First-principles data

Sn2SrTe3 in P-3m1 was studied in revTPSS, where its hole effective mass (harmonic mean over directions) equals 0.202 mₑ. a Pd2Nb(010) slab in Immm (9.8 Å thick) was studied in PBEsol, where its electronic DOS in a window of about ±0.2 eV centered on the Fermi energy equals 0.882 states/eV per atom. Within AM05, a Cu3Ag(11-20) slab in R-3m (4.0 Å thick) (remark: doubtful: it includes the strain energy of another functional's geometry) is found to have a surface energy σ of 1.76 J/m2. a Ni2PtGe4(0001) slab in R-3m (16.9 Å thick) was studied in PBEsol+DMFT, where its largest long-lived d-shell local moment in the paramagnetic state equals 0.038 μ_B, its largest instantaneous d-shell magnetic moment equals 0.994 μ_B and its mass enhancement factor equals 1.080. Within PBEsol, SnO2 (tin dioxide) in Fd-3m is found to have a Hill-averaged shear modulus G_H of 54.43 GPa, an isotropic Young's modulus in the Voigt–Reuss–Hill (VRH) scheme of 135.6 GPa, an elastic modulus C11 of 137.6 GPa, an elastic modulus C12 of 64.28 GPa, an elastic modulus C44 of 70.95 GPa and a Hill-averaged Poisson ratio of 0.245. Experimentally, SnO2 (P42/mnm) has a shear modulus of 101.8 GPa (single crystal, average of measured elastic constants) and a Young's modulus of 263 GPa (298 K). Experimentally, SnO2 (rutile, P42/mnm) has a Poisson's ratio of 0.294 (298 K, Hill average from single-crystal constants, ultrasonic pulse). Within rVV10, Nb2W2O11 in R-3m is found to have a K_0 of 53 GPa. A ruthenium substitutional on tin in ilmenite-type calcium stannate (1-in-8 replacement) was studied in AM05 (remark: doubtful: it includes the strain energy of another functional's geometry), where its substitution energy E_sub equals 3.21 eV. Within PBEsol+DMFT, a neutral iron-on-tantalum antisite in FeRu2Ta in Fm-3m (supercell of 32 atoms) is found to have a largest long-lived d-shell local moment in the paramagnetic state of 2.836 μ_B and a largest instantaneous d-shell magnetic moment of 2.999 μ_B. A neutral Ge vacancy in LaAgAl4Ge2 in R-3m (32-atom cell, from the pure elements) was studied in r2SCAN, where its formation energy equals 2.03 eV. Within r2SCAN, In2Zr6N in Fm-3m is found to have an electronic DOS in a window of about ±0.4 eV centered on the Fermi energy of 0.947 states/eV per atom. Within r2SCAN+D3(BJ)-ATM, a Ga4Ag2PdBa(10-10) slab in R-3m (3.8 Å thick) (remark: doubtful) is found to have an electronic DOS in a window of about ±0.2 eV centered on the Fermi energy of 0.472 states/eV per atom. Neutral interstitial arsenic in Al2Ga3N2As3 in Cm (supercell of 40 atoms) was studied in LDA, where its cell spin magnetic moment equals 0.930 μ_B and its highest spin moment of any atom equals 0.379 μ_B. Within PBEsol, the (110) surface of rutile VO2 in P42/mnm (12.8 Å film) is found to have an electronic DOS in a window of about ±0.2 eV centered on the Fermi energy of 0.371 states/eV per atom, a spin polarization ratio near the Fermi energy of 86.76 % and a highest spin moment of any atom of 1.006 μ_B. A (110)-cut slab of Pd4Nb5As4 (approx. thickness 7 Å, Pt instead of the outermost Pd) was studied in PBEsol, where its electron work function equals 4.60 eV. Within PBEsol, the (100) surface of U2Co2Al in P4/mbm (3.5 Å film) is found to have a surface energy σ of 2.25 J/m2. Within r2SCAN+D3(BJ), a 2D sheet of Sn2NbS6 in C2/m (2 monolayers) is found to have an electron work function of 5.78 eV. Within HSE06, a 2D sheet of ScLuS2Br2 (remark: doubtful) is found to have a conduction band minimum below the vacuum level of 4.04 eV. An aluminum substitutional on silicon (next to 1 C) in Ge3SiC in Cm (16.7% Al doping) was studied in GFN1-xTB (tight binding), where its electronic DOS in a window of about ±0.4 eV centered on the Fermi energy equals 0.110 states/eV per atom. A neutral lanthanum vacancy in SnLaMg in P4/nmm (supercell of 24 atoms) was studied in r2SCAN, where its average displacement of first-nearest-neighbor atoms away from the defect site equals -0.031 Å and its maximum host-atom displacement equals 0.106 Å. Within PBEsol, InCuCoNb in F-43m is found to have a longitudinal wave velocity of the polycrystalline aggregate of 5.059 km s⁻¹, a polycrystalline transverse sound velocity of 2.226 km s⁻¹ and an elastic-constant Debye temperature T_D of 307.4 K. AlMoWTi in F-43m was studied in HSE06 (remark: doubtful: it includes the strain energy of another functional's geometry), where its E_f equals -0.14 eV per atom. Within r2SCAN+D3(BJ), the (100) surface of SrLa4Pt4 in I4/m (19.1 Å film) is found to have a surface energy σ of 0.91 J/m2. Within HSE12s, a Mo2Hf2C3(001) slab in C2/m (15.6 Å thick) is found to have an electronic DOS in a window of about ±0.2 eV centered on the Fermi energy of 0.352 states/eV per atom. Within r2SCAN-L, an aluminum substitutional on tin in SnFeNb6 in Pm-3 (1-in-4 replacement) is found to have an electronic DOS in a window of about ±0.4 eV centered on the Fermi energy of 1.007 states/eV per atom. Y3Ir2NiAl3 in P31m was studied in PBEsol, where its electronic DOS in a window of about ±0.4 eV centered on the Fermi energy equals 0.624 states/eV per atom. a Bi7La3(010) slab in Cmmm (13.1 Å thick) was studied in r2SCAN+SOC (remark: doubtful: it includes the strain energy of another functional's geometry), where its surface energy σ equals 0.47 J/m2. Within PBEsol, a HfFr4Te4(110) slab in I-42m (21.9 Å thick) is found to have an ionization potential (IP) of 4.02 eV. Within r2SCAN+SOC, a neutral nitrogen vacancy (site 4 of 5) in Al5InN5P in Cm (supercell of 36 atoms) is found to have a computed maximum gap around the Fermi energy of 0.626 eV and a computed gap between the highest occupied and lowest unoccupied levels of 0.000 eV. Within HSEsol, a 2D sheet of Bi2Sb4SeTe8 in Cm (layer count 1) is found to have a computed minimum vertical band gap of 1.297 eV. A neutral La-on-Au antisite (next to 3 Au) in La2Au3Cu in Pmm2 (24-atom cell) was studied in r2SCAN, where its average displacement of first-nearest-neighbor atoms away from the defect site equals 0.074 Å and its maximum host-atom displacement equals 0.529 Å. A neutral tungsten vacancy in WLiFrO4 in I-4 (supercell of 28 atoms) was studied in r2SCAN (remark: doubtful: the cell's symmetry or starting geometry may have kept it from a lower structure), where its average displacement of first-nearest-neighbor atoms away from the defect site equals -0.523 Å and its maximum host-atom displacement equals 0.567 Å. Zr substituting for Nb in NbVMo6 in P4/mmm (1 in 4) was studied in HSE12s, where its electronic DOS in a window of about ±0.4 eV centered on the Fermi energy equals 0.453 states/eV per atom.